Computed values

Measurements on KBH4 (P42/nmc) find a = 4.7, c = 6.598 Å (10 K, X-ray powder diffraction). According to DFT (PBE), beta-potassium borohydride has a lattice constant a of 4.752 Å and a lattice constant c of 6.672 Å.
As measured, ErBiW2O9 (Pnma) has a = 32.112, b = 5.64, c = 3.958 Å (293 K, diffraction, on the paper's own axes). At the PBE+U level, orthorhombic ErBiW2O9 (space group #62) shows a lattice constant a of 32.497 Å, a lattice constant b of 5.711 Å and a lattice constant c of 3.926 Å.
According to vdW-DF2, monoclinic K3Nb2AsSe11 (space group #9) has a lattice constant a of 15.545 Å, a lattice constant b of 13.424 Å, a lattice constant c of 10.328 Å and a cell angle β of 100.94 degrees.
In the lab, WC (P-6m2) shows a = 2.906, c = 2.837 Å (simple hexagonal, 298 K). According to rVV10, hexagonal tungsten carbide has a lattice constant a of 2.943 Å and a lattice constant c of 2.868 Å.
In experiments on ScAl (Pm-3m), a = 3.45 Å (CsCl type, 298 K). At the MS2 level, B2 ScAl (space group #221) shows a lattice constant a of 3.352 Å.
Experimentally, Cu2SnS3 (Cc) has a = 6.653, b = 11.537, c = 6.665 Å (single crystal, single-crystal X-ray diffraction, on the paper's own axes). According to DFT (r2SCAN), mohite (dicopper tin trisulfide) has a lattice constant a of 6.642 Å, a lattice constant b of 11.502 Å, a lattice constant c of 6.665 Å and a cell angle β of 109.64 degrees.
Experiment gives LaGaO3 (Pnma) a = 3.89 Å (pseudocubic, pseudocubic cell, on the paper's own axes). According to rev-vdW-DF2, orthorhombic LaGaO3 (space group Pnma) has a lattice constant a of 5.535 Å, a lattice constant b of 7.827 Å and a lattice constant c of 5.538 Å.
As measured, CdCl2 (R-3m) has a = 3.85, c = 17.46 Å (CdCl2 type). At the DFT (PBEsol) level, rhombohedral CdCl2 (cadmium chloride) (space group #166) shows a lattice constant a of 3.820 Å and a lattice constant c of 18.748 Å.
In the lab, Tc (P63/mmc) shows a = 2.735, c = 4.391 Å (hexagonal). At the SCAN level, hcp technetium shows a lattice constant a of 2.727 Å and a lattice constant c of 4.373 Å.
Experiment gives PrNi (Cmcm) a = 3.831, b = 10.543, c = 4.369 Å (diffraction, on the paper's own axes). At the revTPSS level, PrNi (space group Cmcm) shows a lattice constant a of 3.823 Å, a lattice constant b of 10.589 Å and a lattice constant c of 4.243 Å.
When Na2O (Fm-3m) is measured, a = 5.55 Å (fluorite, X-ray diffraction). At the r2SCAN+D3 level, Na2O (space group Fm-3m) shows a lattice constant a of 5.451 Å.
As measured, Ba2In2Se5 (Pbca) has a = 12.225, b = 13.657, c = 13.182 Å (diffraction, on the paper's own axes). According to RPBE, orthorhombic Ba2In2Se5 (space group #61) has a lattice constant a of 12.715 Å, a lattice constant b of 14.183 Å and a lattice constant c of 13.679 Å.
In experiments on FeSi2 (Cmce), a = 9.877, b = 7.814, c = 7.83 Å (beta, orthorhombic, Cmce setting, powder XRD, on the paper's own axes). According to optB88-vdW, FeSi2 (space group Cmce) has a lattice constant a of 9.930 Å, a lattice constant b of 7.774 Å and a lattice constant c of 7.837 Å.
As measured, CaPtO3 (Cmcm) has a = 3.126, b = 9.92, c = 7.351 Å (on the paper's own axes). According to BLYP, CaPtO3 (space group Cmcm) has a lattice constant a of 3.219 Å, a lattice constant b of 10.133 Å and a lattice constant c of 7.500 Å.
Experimentally, RbF (Fm-3m) has a = 5.63 Å (NaCl structure, x-ray diffraction). According to HSE06+D3, B1 rubidium fluoride has a lattice constant a of 5.575 Å.
Experiment gives VCl3 (R-3) a = 6.02, c = 17.38 Å (DO5). At the MS2 level, VCl3 (space group R-3) shows a lattice constant a of 6.091 Å and a lattice constant c of 18.498 Å.